Computed values

SrCa₂NAs in P4/mmm, no. 123 | GAM (remark: doubtful: the gap is so narrow that the bands may be crossed or inverted) | computed band gap 0.1 eV
silver thiophosphate in Pmn2₁, no. 31, (100) in-plane biaxial strain of +1% | evGW0@r2SCAN | computed band gap 2.1 eV; vs lab value: unstrained Ag3PS4 (Pmn21): band gap 2.43 eV (powder, diffuse reflectance)
GeSnS₂Se₂ in Cm, no. 8, at the lattice parameters of ZrSnS₂Se₂ | HSE06+D3(BJ) | computed band gap 1.1 eV
tungsten oxytetrachloride in I4, no. 79, (001) in-plane biaxial strain of -0.5% | HSEsol | computed band gap 2.9 eV
NbZr₂CN₂ in Imm2, no. 44, at the lattice parameters of HfZr₂CN₂ | PBEsol+DMFT | computed band gap 0.0 eV
cesium hexafluorotitanate in P3̄m1, no. 164 | DFT-HSE06 | computed band gap 7.3 eV
Pb₃GeO₈ in R3̄, no. 148 | HISS+SOC | computed band gap 1.6 eV
CdZrZnSn in Pmmm | HSEsol | computed band gap 0.0 eV
zinc zirconate in Pnma, no. 62 | HSE03 | computed band gap 4.6 eV
GaAl₅As₅Sb in P3m1, no. 156 | mBEEF | computed band gap 0.6 eV
CsClF₆ in R3̄, no. 148, (0001) in-plane biaxial strain of -1.6% | DFT-HSE06 | computed band gap 4.6 eV
Ta₃W₅ in Im3̄m, no. 229 | HISS | computed band gap 0.0 eV
hafnium diselenide in R3̄m, no. 166, at p = 1 GPa | revPBE0 | computed band gap 1.7 eV; vs lab value: HfSe2 (1T) at ambient pressure: band gap 1.1 eV (indirect)
scandium oxide in R3̄, no. 148 | DFT-PBEsol | computed band gap 4.1 eV; vs lab value: Sc2O3 (cubic, Ia-3): band gap 6.0 eV
YRu₂P₂ in Fmmm, no. 69 | PBEsol+DMFT | computed band gap 0.0 eV
ordered VS₁.₅Se₀.₅ in Pm, no. 6 | HSE06+D3(BJ) (remark: doubtful) | computed band gap 0.5 eV
gamma-indium monoselenide in R3m, no. 160, under uniaxial strain of -2% in the [11̄00] direction | HSE06+D3 | computed band gap 1.4 eV; vs lab value: unstrained InSe (γ, R3m): band gap 1.26 eV (single crystal, 300 K, direct)
Cd₂MgS₂Te in P3m1, no. 156 | TPSSh | computed band gap 0.9 eV
Ba3SnTi2O9 in P-3m1 | mBJ | computed band gap 3.4 eV
AlSiCN in P3m1, no. 156, (0001) in-plane biaxial strain of -1.2% | vdW-DF-cx | computed band gap 3.2 eV
Be₃ZnSe₄ in P4̄3m, no. 215, (110) in-plane biaxial strain of +1.5% | M05-2X | computed band gap 5.6 eV
AuNiIn in F4̄3m, no. 216 | PBEsol+DMFT | computed band gap 0.0 eV
Ti₂Ta₄CN₅ in P3m1, no. 156 | rev-vdW-DF2 | computed band gap 0.0 eV
delafossite PdCoO₂ in R3̄m, no. 166, strained +3.6% in shear between [112̄0] and [0001] | OFR2 | computed band gap 0.0 eV; vs lab value: unstrained PdCoO2 (R-3m): band gap 0 eV (a metal, no gap)